First-principles data

GGA-PBEsol gives ordoñezite (zinc antimonate) an atomic volume of 11 Å^3/atom. In the lab, it shows a volume of 11.19 Å³/atom (diffraction).
vdW-DF2 gives delafossite CuLaO<sub>2</sub> (R-3m) a calculated lowest direct bandgap of 2.72 eV.